Computed values

MoWGe2Si2 (C2/m) by HISS -> cell volume per atom 13.9 Å³/atom
YHfPdCu (F-43m) by PBEsol -> formation enthalpy -0.37 eV atom⁻¹
CdSnZn2Te4 (C2/m) by HISS (remark: without LO-TO splitting) -> highest phonon wavenumber at q = 0 (without LO–TO splitting) 149 1/cm
W5Nb3 (Pm) by SG4 -> near-Fermi-level density of states (DOS, window half-width ≈ 0.2 eV) 0.790 states/eV per atom
ZrHfAg (P4/nmm) by PET-OMAD-S (machine-learned potential) -> compression modulus 94 GPa
La3Zn2Al (P4/mmm) by HSE03 -> computed energy band gap 0.00 eV
Zn2SiTe4 (I-42m) by r2SCAN -> formation enthalpy -0.35 eV atom⁻¹
AuPd (Pmmn) by PBEsol -> ρ(300 K) 3.7 μΩ-cm; vs experiment: AuPd (alloy, Fm-3m): resistivity = 23.53 μΩ cm (293 K, recommended value from a critical evaluation of measurements)
TiTaMoAl (Cmm2) by PET-OMAD-S (machine-learned potential) -> cell volume per atom 16.1 Å³/atom
HfTiCSb (P63mc) by PET-OMat-S (machine-learned potential) -> cell volume per atom 16.3 Å³/atom
low quartz (silica), uniaxial strain ∥ [0001]: +0.5% by r2SCAN -> length of lattice vector a 4.918 angstrom, lattice parameter c 5.444 angstrom, D_calc 2.625 g/cm3, average distance from each atom to its closest neighbor 1.612 angstrom, min. Si–1NN distance 1.612 angstrom, first-shell Si bond distance (max.) 1.616 angstrom; vs experiment: unstrained SiO2 (low quartz (α-quartz), P3121): a = 4.913 Å; unstrained SiO2 (quartz, P3121): density = 2.6 g/cm³ (citrine variety)
FrAgCu2Te2 (C2/m) by PBEsol -> orientationally averaged effective hole mass (harmonic average) 0.442 m₀, Voigt–Reuss–Hill shear modulus 7.43 GPa, Hill-averaged Young's modulus 19.31 GPa, maximum phonon frequency at Γ (simulation cell) 286.3 1/cm, Hill-averaged Poisson ratio 0.300, polycrystalline longitudinal sound velocity 2.155 km/s
Ag2CO3 (P21/m), at 2.5 GPa by PBEsol (remark: without LO-TO splitting) -> highest phonon wavenumber at q = 0 (without LO–TO splitting) 1510 1/cm
InCl2Br (C2/m), shear strain of +4.5% between the [010] and [001] directions by HSE06+D3 -> average distance from each atom to its closest neighbor 2.568 angstrom, min. Cl–1NN distance 2.535 angstrom, first-shell Cl bond distance (max.) 2.543 angstrom
Cr2Co (Fd-3m), -1.5% biaxial strain in (111), no Poisson relaxation by mBEEF -> strain energy 9.357 meV atom⁻¹, ⟨σ_∥⟩ (tension positive) -9.267 GPa
CsNa2Sb (Fm-3m) by HSE06 -> computed energy band gap 1.26 eV
HgB2C8N8 (P-3m1), +3% biaxial strain in the (0001) plane, other dimensions held by rVV10 -> strain energy 3.987 meV atom⁻¹, ⟨σ_∥⟩ (tension positive) 1.222 GPa
MgZnSn2P3Sb (P1) by HSE06 -> cell volume per atom 25.9 Å³/atom
Zr6WPt (I4/mmm), at 4.5 GPa by PET-OMAD-S (machine-learned potential) -> lowest zone-center optical phonon frequency (negative if imaginary) 99.66 1/cm
Cs3RbPd2Te4 (C2), 4 GPa by r2SCAN (remark: doubtful) -> direction-averaged optical dielectric constant 6.984, long-wavelength index of refraction (isotropic average) 2.643
Cd3Zn2S3Se2 (R3m) by Stillinger-Weber (force field) -> cell volume per atom 24.0 Å³/atom
Ti2Zr2GeSi (P4mm) by OFR2 (remark: doubtful: the average over energy may be far from the value at the Fermi level itself, and can even change the other way) -> near-Fermi-level density of states (DOS, window half-width ≈ 0.2 eV) 0.848 states/eV per atom
Cs4SiGeS6 (Cm) by PET-MAD-S 1.6 (machine-learned potential) -> Voigt–Reuss–Hill shear modulus 7.98 GPa, Hill-averaged Young's modulus 20.56 GPa, maximum phonon frequency at Γ (simulation cell) 569.4 1/cm, mixing enthalpy with respect to C2/m Cs2SiS3 and C2/m Cs2GeS3 0.611 meV atom⁻¹, Hill-averaged Poisson ratio 0.289, polycrystalline longitudinal sound velocity 2.835 km/s
Hf2TiMnAl3 (P6mm), +1% uniaxial strain along [11-20] by PBEsol -> magnetic moment per atom 0.16 Bohr magnetons per atom